monoclinic ordered Ge0.25Si0.75 (space group No. 12); Tersoff (force field); mean atomic volume 21 Å³ per atom
IrCu (space group P-6m2), +0.75% biaxial strain in the (0001) plane; DFT-PBEsol; mean atomic volume 13 Å³ per atom
rhombohedral ZrSi3O8 (space group No. 160); SevenNet-0 (machine-learned potential); mean atomic volume 20 Å³ per atom
MnP-type nickel germanide, +2% (001) biaxial strain; SevenNet-0 (machine-learned potential); mean atomic volume 14 Å³ per atom; vs experimental value: unstrained NiGe (Pnma): volume = 13.40 Å³/atom (diffraction)